Simulation summary

cubic CoAl2 [Fm-3m] by GAM -> density of states within about 0.4 eV of the Fermi energy 0.633 states/eV per atom
rhombohedral Ca2BiSbO6 [R3] by GGA-PBEsol -> polycrystalline shear modulus in the Voigt-Reuss-Hill approximation 52.10 GPa, E_Hill 136.8 GPa, elastic modulus C11 218.6 GPa, elastic modulus C12 108.8 GPa, elastic modulus C13 86.81 GPa, elastic modulus C33 138.8 GPa
orthorhombic lanthanum lutetium oxide by SG4 -> atomic volume 14.4 A^3/atom
trigonal ordered Sn0.6Ge0.4S2 [P-3m1] by DSH -> computed bandgap 1.81 eV
LaLuSeS [Cm] by HSE12s -> density of states within about 0.4 eV of the Fermi energy 0.344 states/eV per atom
hexagonal zirconium disulfide [P63mc] by HSE06+D3(BJ) -> computed bandgap 1.49 eV [experimental value: ZrS2 (phase not stated): band gap = 1.68 eV (indirect)]
trigonal Mg2BeZn3Te6 [P3m1] by r2SCAN meta-GGA (remark: without LO-TO splitting) -> highest optical phonon frequency at Γ 458 cm⁻¹
Hf2MnRu [Fm-3m] by GGA-PBEsol -> wavenumber of the lowest-lying optical phonon at the Brillouin zone centre (negative if imaginary) 161.5 cm⁻¹
MgSiO3 [R32] by r2SCAN+D3(BJ)-ATM -> atomic volume 8.6 A^3/atom [experimental value: MgSiO3 (Pbca): volume = 10.41 Å³/atom (diffraction)]
tetragonal ordered Hf0.25Zr0.75VN [I4mm] by MACE-MPA-0 (machine-learned potential) -> B0 236 GPa
orthorhombic ordered Zr0.5Ti0.5TaMo3 [Amm2], under biaxial strain of -1.5% in the (001) plane by PET-OMat-S (machine-learned potential) -> atomic volume 16.6 A^3/atom
SrGaPO [P3m1], on the lattice of BaGaPO by evGW@r2SCAN -> computed direct gap Eg,dir 2.875 eV
CsAgSn2O3 [C2] by TM -> hole effective mass (harmonic mean over directions) 0.757 mₑ
MgHfAgZn [F-43m] by PET-OMat-S (machine-learned potential) (remark: without LO-TO splitting) -> highest optical phonon frequency at Γ 236 cm⁻¹
cubic ScCo [Pm-3m] by HSE06 hybrid DFT -> computed bandgap 0.00 eV [experimental value: band gap = 0 eV (CsCl type, a metal, no gap)]
hexagonal TiNbCAs [P63mc] by r2SCAN+SOC -> E_form -0.96 eV atom⁻¹
tetragonal tantalum arsenide [I41md] by TM -> atomic volume 17.1 A^3/atom
cubic trinickel silicide [Pm-3m] by r2SCAN-L -> density of states within about 0.2 eV of the Fermi energy 0.581 states/eV per atom, average Fermi velocity 1.483 10⁵ m/s
orthorhombic B2Al2N3As [Cmm2] by GGA-PBEsol (remark: without LO-TO splitting) -> highest optical phonon frequency at Γ 851 cm⁻¹
monoclinic ordered BaCaSi0.5Ge0.5Te4 [Pm] by r2SCAN+rVV10 (remark: doubtful: it includes the strain energy of another functional's geometry) -> E_form -1.14 eV atom⁻¹
tetragonal Pt4SO3 [I-42m] by GGA-PBEsol -> atomic volume 14.0 A^3/atom
monoclinic Mg4NiRh [P2/m] by GGA-PBEsol -> density of states within about 0.4 eV of the Fermi energy 0.407 states/eV per atom, maximum zone-centre vibrational frequency of the computational cell 328.8 cm⁻¹, mixing energy relative to Mg2Rh and Mg2Ni in the I4/mmm structure 0.015 meV/atom
orthorhombic scandium disilicide [Cmcm] by HSE06 hybrid DFT (remark: without LO-TO splitting) -> highest optical phonon frequency at Γ 451 cm⁻¹
cubic Ni6Zn2C [Fm-3m] by GGA-PBEsol (remark: doubtful) -> intrinsic resistivity at 300 K 13.2 μΩ cm
Pd2GaSi [P4/mmm] by WC (remark: doubtful: it includes the strain energy of another functional's geometry) -> E_form -0.48 eV atom⁻¹
orthorhombic Ag2HgGeSe2Te2 [Fmm2], +3% [100] uniaxial strain by DFT-LDA -> strain energy 2.701 meV/atom, applied uniaxial stress (σ > 0 for tension) 1.016 GPa
orthorhombic AuAlO2 [Pna21] by HSE06 hybrid DFT -> computed direct gap Eg,dir 2.133 eV
rhombohedral KLi2Sb [R3m] by GGA-PBEsol -> electron effective mass m* 0.18 mₑ
Ca2AuCuP2 [P-6m2] by DFT-LDA (remark: doubtful: it includes the strain energy of another functional's geometry) -> E_form -0.92 eV atom⁻¹
C11b Cr2Al, uniaxially strained by +2% along [100], zero transverse strain by HSE12 -> computed bandgap 0.00 eV
rhombohedral Fe7Pd [R-3m] by r2SCAN meta-GGA (remark: without LO-TO splitting) -> highest optical phonon frequency at Γ 288 cm⁻¹
tetragonal iron diarsenide [I4/mcm] by HISS (remark: without LO-TO splitting) -> highest optical phonon frequency at Γ 277 cm⁻¹